Simulation summary

InAl4Sb2As3 (I-4m2) by DFT-PBEsol → electron band mass 0.10 m_e
triclinic Cu1 Mn1 O2 (P-1, triclinic), uniaxial strain ∥ [100]: -1% by DFT (r2SCAN) → largest single-site spin moment (m_max) 3.692 Bohr magnetons, E_strain 0.915 meV/atom, uniaxial stress (tension positive) -2.261 GPa; vs experiment: unstrained Cu1 Mn1 O2 (triclinic, magnetically ordered, P-1): ordered moment 3.05 μB (powder, for Mn, earlier neutron diffraction)
monoclinic C20H8O2 (P2_1/c, monoclinic) by r²SCAN+D3(BJ)-ATM → formation energy per atom -0.02 eV atom⁻¹
orthorhombic ordered Ga0.8Al0.2As0.2Sb0.8 (Imm2, orthorhombic) by HLE16 (remark: doubtful: the gap is so narrow that the bands may be inverted) → orientationally averaged effective hole mass (harmonic average) 0.055 m_e